PET-MAD-S 1.6 (machine-learned potential) run on HfZr2TiN4(010) (C2/m, monoclinic), 7.9 Å film finished: γ_surf = 2.82 J m-2
TASK run on Zn4SSePoTe (I-4, tetragonal) finished: electron effective mass m* = 0.16 m_0
PBEsol run on InGaO3 (P61, hexagonal) finished: formation energy per atom = -1.68 eV atom⁻¹
r2SCAN run on ordered HgSe0.5Te0.5 (Pmn21, orthorhombic) finished: formation energy per atom = -0.21 eV atom⁻¹
PET-OMat-S (machine-learned potential) run on MoMn2B4 (Immm), neutral B-on-Mn antisite, 35-atom cell, from the pure elements finished: defect formation enthalpy ΔHf = 2.95 eV
LDA run on AgCu5Zn4(101) (P4/mmm, tetragonal), 5.7 Å film finished: theoretical bandgap = 0.00 eV
r2SCAN+SOC run on SrPt2GaAl (I-4m2, tetragonal) finished: near-Fermi-level density of states (DOS, window half-width ≈ 0.2 eV) = 0.437 states/eV per atom
r2SCAN run on FeZn13 (C2/m), Ga substituting for Zn (site 1 of 5), 7.69% Ga finished: lattice parameter along the a axis = 10.57 Å, cell length b = 7.678 Å, c-axis lattice parameter = 4.906 Å, average of the 12 shortest interatomic distances from the doping site = 2.677 Å, change in average atomic volume = 0.506 %
r2SCAN+D4 run on Cd3ZnSe2Te2 (R3m), neutral Se vacancy (site 1 of 2), 32-atom cell, from the pure elements finished: defect formation enthalpy ΔHf = 3.30 eV
HSE06 run on ScIn6GaN8 (Pm, monoclinic), neutral In monovacancy (V_{In}) (site 5 of 6), 32-atom cell finished: theoretical width of the largest electronic gap close to EF = 1.053 eV, theoretical energy gap between occupied and unoccupied states = 1.053 eV, total spin magnetic moment of the cell = 3 μ_B, largest single-site spin moment (m_max) = 0.751 μ_B
PBEsol run on yttrium hypocarbide (Y2C) (P-3m1, trigonal), (11-20) face, 3.5 Å film finished: WF = 2.49 eV; vs lab value: Y2C (R-3m): work function = 2.9 eV (polycrystal, photoelectron spectroscopy)
DD-PBE0 run on CrGa2AlO6 (R3, rhombohedral), neutral Ga monovacancy (V_{Ga}) (site 1 of 2), 40-atom cell finished: theoretical energy gap between occupied and unoccupied states = 2.531 eV, total spin magnetic moment of the cell = 9 μ_B, largest single-site spin moment (m_max) = 2.600 μ_B
PET-OMat-S (machine-learned potential) run on Pt3Ag (R-3m, rhombohedral) finished: average volume per atom = 16.0 Å^3/atom; vs lab value: Pt3Ag (Pm-3m): volume = 14.83 Å³/atom (diffraction)
PBEsol run on BaSrO2 (P-6m2), (11-20) surface, 5.5 Å film finished: electron affinity (EA) = 1.34 eV
PBEsol run on K2NiF4-type C2S, substitutional Ag impurity at the Ca site (Ag_{Ca}), 1 in 10 finished: total spin magnetic moment of the cell = 1 μ_B, largest single-site spin moment (m_max) = 0.275 μ_B
HSE06 run on VRh5, film with its surfaces parallel to the (010) planes, about 11 Å thick finished: theoretical bandgap = 0.00 eV
HSE06 run on stannite Cu2ZnSiTe4 (I-42m), Sn substituting for Zn, 1 in 4 (remark: doubtful) finished: total spin magnetic moment of the cell = 0.000 μ_B
PBEsol+DMFT run on cubic Laves phase TiCo2 finished: maximum PM-phase persistent d-shell moment = 0.226 μ_B, max. instantaneous d moment = 1.632 μ_B
rev-vdW-DF2 run on TaPt9Cu2 (P4/mmm, tetragonal), substitutional Nb impurity at the Ta site (Nb_{Ta}), 1 in 4 (remark: doubtful: it includes the strain energy of another functional's geometry) finished: substitutional energy = 0.37 eV
LDA run on Ru2Co3 (C2/m) finished: total magnetic moment per atom = 0.41 μ_B/atom
r2SCAN run on FeNi3B2 (C2, monoclinic), neutral B monovacancy (V_{B}) (next to 2 B, 4 Fe and 4 Ni), 36-atom cell, from the pure elements (remark: doubtful: it includes the strain energy of another functional's geometry) finished: defect formation enthalpy ΔHf = 0.92 eV
r2SCAN run on SrZn2F6(11-20) (P-31m, trigonal), 5.3 Å film finished: theoretical bandgap = 5.41 eV
SG4 run on ScMo2Al4(101) (I4/mmm, tetragonal), 4.1 Å film finished: WF = 4.48 eV
PET-MAD-S 1.6 (machine-learned potential) run on Pd5Ag3(110) (Fmmm, orthorhombic), 11.4 Å film finished: γ_surf = 1.26 J m-2
rev-vdW-DF2 run on B2 nickel monoaluminide, substitutional Hf impurity at the Al site (Hf_{Al}), 12.5% Hf finished: near-Fermi-level density of states (DOS, window half-width ≈ 0.4 eV) = 0.485 states/eV per atom
HSE06 run on hexagonal LaH3O3(0001), 9.5 Å film finished: electron affinity (EA) = 0.99 eV
BEEF-vdW run on orthogersdorffite (nickel sulfarsenide), (010) face, 16.8 Å film finished: near-Fermi-level density of states (DOS, window half-width ≈ 0.2 eV) = 0.619 states/eV per atom
mBEEF run on Ca2Mg3Ir(10-10) (P63/mmc, hexagonal), 15.3 Å film (remark: doubtful: it includes the strain energy of another functional's geometry) finished: γ_surf = 0.69 J m-2
PBEsol run on GdF3 (Pnma) finished: largest single-site spin moment (m_max) = 6.899 μ_B
HSE06 run on Sr2Cu3O5 (Cmmm, orthorhombic), substitutional N impurity at the O site (N_{O}) (site 2 of 3), 1 in 20 (remark: doubtful: the cell isn't fully relaxed) finished: substitutional energy = 3.77 eV
HSEsol run on AgMnTiS4 (Imma, orthorhombic), neutral native Mn interstitial (Mn_{i}), 28-atom cell finished: total spin magnetic moment of the cell = 5.339 μ_B, largest single-site spin moment (m_max) = 4.214 μ_B
r2SCAN run on Cs2VF4 (I4/mmm), (100) surface, 8.5 Å film (remark: not the ground state) finished: total magnetic moment per atom = 0.43 μ_B/atom